Simulation summary

- alpha-LiAlO2 [R-3m], +1.6% biaxial strain in the (11-20) plane: DFT (r2SCAN) mean atomic volume 8.2 A^3/atom; vs experiment: unstrained LiAlO2 (P41212): volume = 10.43 Å³/atom (345 K, diffraction)
- rock-salt TiC [Fm-3m]: DFT (PBE) mean atomic volume 10.2 A^3/atom; vs experiment: volume = 10.13 Å³/atom (diffraction)